DFT results

Within r2SCAN, Ag (Im-3m) is found to have a density of electronic states g(E) within roughly 0.2 eV on either side of the Fermi level of 0.264 states/eV per atom and an avg. Fermi velocity vF of 14.60 10⁵ m/s.
FeTeS (Pmn21, no. 31) (+4.5% [001]/[100] shear strain) was studied in PET-OMat-S+D3(BJ) (machine-learned potential), where its lowest optical-branch frequency at the BZ center (negative for an imaginary mode) equals 129.9 cm^-1.
Within PW91, Ga2PSb (P-4m2) (+2.4% biaxial strain in the (001) plane) is found to have a calculated energy gap of 0.0 eV.
sinoite (disilicon dinitride oxide) ((010) plane strained biaxially by -2%) was studied in PBEsol, where its volume equals 12 A^3/atom. Experiment gives unstrained Si2N2O (Cmc21) a volume of 11.82 Å³/atom (diffraction).
Within r2SCAN, GaAlIn6Se8 (Amm2, no. 38) is found to have a harmonic average of the effective mass of holes over crystal directions of 0.439 m_0.
LiTiPt2 (Fm-3m) was studied in PET-OMAD-S (machine-learned potential), where its enthalpy of formation equals -0.8 eV per atom.
NiFe2Ru (P4/mmm, no. 123) (under uniaxial strain of +2% in the [001] direction) was studied in PBEsol, where its density of electronic states g(E) within roughly 0.2 eV on either side of the Fermi level equals 1.388 states/eV per atom, its avg. Fermi velocity vF equals 2.100 10⁵ m/s, its spin polarization around the Fermi energy equals -18.06 %, its maximum local spin moment equals 2.301 Bohr magnetons, its strain energy Es equals 3.138 meV per atom and its stress along the uniaxial loading direction (positive for tension) equals 3.314 GPa.
Within rigid-ion Morse (force field), MgZn2O3 (Cm) (+2.4% biaxial strain in the (100) plane) is found to have a strain energy Es of 7.482 meV per atom and a half-trace of the in-plane stress tensor (compression negative) of 4.231 GPa.
Within PBE+D3(BJ), PbYPI2 (P-6m2, no. 187) is found to have a lowest optical-branch frequency at the BZ center (negative for an imaginary mode) of -95.27 cm^-1.
Within rSCAN, ordered Sn0.2Si0.8C (Imm2, no. 44) (remark: doubtful: it includes the strain energy of another functional's geometry) is found to have an enthalpy of formation of -0.1 eV per atom.
Within HSE06@PBE, ordered Cd0.5Hg0.5S (P3m1, no. 156) is found to have a calculated energy gap of 1.2 eV.
Au (Fm-3m) was studied in PBEsol, where its density ρ equals 19.29 g/cm³, its mean nearest-neighbour distance equals 2.884 Å, its a equals 4.078 Å and its average of the 12 shortest interatomic distances from the Au site equals 2.884 Å. Measurements on Au (Fm-3m) find a density of 19.32 g/cm³ (ccp, 293 K) and a = 4.079 Å (fcc, 298 K, X-ray diffraction).
Within GW (G₀W₀@PBE), 4H-zinc sulfide ((0001) plane strained biaxially by +1.5%) is found to have a calculated lowest direct band-gap energy E_dir of 3.201 eV. As measured, unstrained ZnS (4H, P63mc) has a band gap of 3.85 eV.
NiRh2Lu2Ge5 (Ibam, no. 72) was studied in PBE, where its maximum local spin moment equals 0.000 Bohr magnetons.
rock-salt HfN (Fm-3m) was studied in PBE (remark: without LO-TO splitting), where its highest phonon wavenumber at q = 0 (without LO–TO splitting) equals 478 cm^-1.
SnHfSe4 (C2/m, no. 12) ((100) plane strained biaxially by +1.2%) was studied in PBE+D3(BJ), where its a equals 13.89 Å, its cell length b equals 3.816 Å, its length of lattice vector c equals 13.31 Å, its density ρ equals 6.641 g/cm³, its mean nearest-neighbour distance equals 2.681 Å and its smallest first-neighbour distance of tin equals 2.708 Å.
Within MACE-MPA-0 (machine-learned potential), CoRh6Mn (P-6m2, no. 187) (under uniaxial strain of -1.2% in the [1-100] direction) is found to have a strain energy Es of 1.997 meV per atom and a stress along the uniaxial loading direction (positive for tension) of -3.946 GPa.
InAl2N3 (P-3m1, no. 164) was studied in GW (G₀W₀@PBE), where its calculated energy gap equals 3.3 eV.
A 2D sheet of PtZr2Se6 was studied in r2SCAN, where its ionisation energy equals 5.8 eV.
Within PW91, In2AlSbAs2 (P3m1) is found to have a calculated energy gap of 0.0 eV.
VTiO4 (Pmn21, no. 31) ((001) plane strained biaxially by +1%) was studied in MACE-MPA-0 (machine-learned potential), where its strain energy Es equals 1.709 meV per atom and its half-trace of the in-plane stress tensor (compression negative) equals 2.608 GPa.
Within PBE, V2NiPt3Si2 (Pm, no. 6) is found to have a density ρ of 11.77 g/cm³, a mean nearest-neighbour distance of 2.405 Å, an a of 4.933 Å, a cell length b of 4.317 Å, a length of lattice vector c of 5.312 Å and a β (conventional cell) of 90.26 degrees.
AgK2Br3 (P-3m1, no. 164) was studied in PBE0, where its calculated energy gap equals 4.1 eV.
A 2D sheet of Mn2P2S3Te3 (strained +4% along both in-plane axes) was studied in PBE, where its net magnetization equals 0.9 μB/atom.